First-principles data

At the DFT (r2SCAN) level, neutral V_W (site 2 of 2) in Ta2W3C5 [No. 187] (supercell of 40 atoms) shows a DOS within ~0.4 eV of EF of 0.412 states/eV per atom.
At the AM05 level, Sr2NiMoO6 [Fm-3m] shows a maximum local spin moment of 1.559 Bohr magnetons. In experiments on Sr2NiMoO6 (I4/m), the ordered moment is 1.88 μB (for Ni, at 20 K, by neutron diffraction, on a powder).
At the DFT (PBEsol) level, ordered Mg0.5Zn0.5S(11-20) [No. 156] (7.8-Å-thick slab) shows an electron affinity χ of 3.3 eV.
According to DFT (r2SCAN), Cu2HgSiTe4 [Pmn21] has a formation energy per atom of -0.1 eV per atom.
At the OFR2 level, Co_Ni in Ta5Ni4P4 [No. 2] (1-in-8 replacement) shows a DOS within ~0.4 eV of EF of 0.449 states/eV per atom.
According to hybrid DFT (HSE06), PdAu(100) [No. 51] (7.0-Å-thick slab) has a DOS within ~0.2 eV of EF of 0.451 states/eV per atom.
At the HSE06+D3(BJ) level, ZrMo2ReS8 [No. 25] shows a DOS within ~0.4 eV of EF of 0.215 states/eV per atom.
According to DFT (r2SCAN), As_Zn in cubic zinc telluride (1-in-27 replacement) has a lattice constant a of 6.141 Å, a mean dopant–neighbour distance over the 4 closest atoms of 2.836 Å and a ΔV_atom/V_atom of 1.286 %.
At the DFT (PBEsol) level, a neutral Cr vacancy in CrPt4 [C2/m] (30-atom cell, Cr-rich) shows an energy of formation of 2.1 eV.
At the DFT (PBEsol) level, V2WCr3(100) [No. 65] (6.2-Å-thick slab) shows a surface formation energy of 3.5 J m-2.
At the PET-OMat-S (machine-learned potential) level, Sc4Pd2NiZn [No. 166] (remark: without LO-TO splitting) shows a highest-frequency Γ mode without LO–TO splitting of 235 1/cm.
According to DFT (PBEsol), neutral V_Al (next to 1 As and 3 Sb) in In2Al2AsSb3 [No. 156] (supercell of 32 atoms) (remark: doubtful: the moment doesn't fit the electron count, so bands are partly filled on this k-mesh) has a cell spin magnetic moment of 0.509 Bohr magnetons and a maximum local spin moment of 0.059 Bohr magnetons.
According to B3PW91, La2PoH4 [No. 166] has a theoretical maximum gap around the Fermi energy of 2.667 eV and a theoretical energy separation between the highest filled and lowest empty states of 2.667 eV.
According to hybrid DFT (HSE06), the (001) surface of SrCaInN [Cmcm] (4.9 Å film) (remark: doubtful: it includes the strain energy of another functional's geometry) has a surface formation energy of 0.6 J m-2.
At the hybrid DFT (HSE06) level, half-Heusler HfPtPb(110) [No. 216] (6.8-Å-thick slab) shows a workfunction of 4.4 eV.
According to hybrid DFT (HSE06), Hf2TiSiO8 [No. 35] has a theoretical maximum gap around the Fermi energy of 3.687 eV and a theoretical energy separation between the highest filled and lowest empty states of 3.687 eV.
According to DFT (r2SCAN), Mg2Pb2SnS5(11-20) [No. 160] (7.9-Å-thick slab) (remark: doubtful: the cells may differ in a second way, such as a distortion that only some of them made, so their differences needn't come from the stated change) has an electron affinity χ of 3.0 eV.
At the HLE17 level, a (010)-oriented surface of Mg2SiO4 (magnesium orthosilicate) [No. 70] (11.6-Å-thick slab) shows an electron affinity χ of 4.1 eV.
At the DFT (PBEsol) level, TaMo(110) [No. 139] (11.2-Å-thick slab) shows a surface formation energy of 3.6 J m-2.
At the DFT (r2SCAN) level, FeSb2O6(100) [No. 136] (7.0-Å-thick slab) shows a theoretical band-gap energy of 0.0 eV.
According to rev-vdW-DF2, ordered Hf0.5Ti0.5Se2 [No. 10] has a volume of 23 A^3/atom.
According to N12, a (110)-oriented surface of CsIO3 (cesium iodate) [No. 31] (15.0-Å-thick slab) (remark: doubtful: it includes the strain energy of another functional's geometry) has a surface formation energy of 0.1 J m-2.
At the hybrid DFT (HSE06) level, a neutral In vacancy (site 4 of 7) in In7As3Sb4 [Cm] (42-atom cell, from the pure elements) (remark: doubtful: it includes the strain energy of another functional's geometry) shows an energy of formation of 2.8 eV.
According to DFT (PBEsol), V6RuCo [Pm-3] has a DOS within ~0.4 eV of EF of 0.916 states/eV per atom.